gadolinium pyrosilicate (Gd₂Si₂O₇) (P2₁/c) by an estimate of Ce³⁺'s light (r²SCAN+U ΔSCF and a learned potential's force constants) -> estimated Stokes shift of Ce³⁺ 0.30 eV, estimated width of each of Ce³⁺'s two emission bands at 300 K 228 meV
BaGa2I6 (R3) by an estimate of Ce³⁺'s light (PBEsol ΔSCF and a learned potential's force constants) -> estimated Stokes shift of Ce³⁺ 0.37 eV, estimated width of each of Ce³⁺'s two emission bands at 300 K 232 meV
Sr₂La₂O₅ (Cc) by an estimate of Ce³⁺'s light (r²SCAN+U ΔSCF and a learned potential's force constants) -> estimated Stokes shift of Ce³⁺ 0.39 eV, estimated width of each of Ce³⁺'s two emission bands at 300 K 256 meV
Li3LuCl6 (C2) by an estimate of Ce³⁺'s light (r²SCAN+U ΔSCF and a learned potential's force constants) -> estimated Stokes shift of Ce³⁺ 0.13 eV, estimated width of each of Ce³⁺'s two emission bands at 300 K 142 meV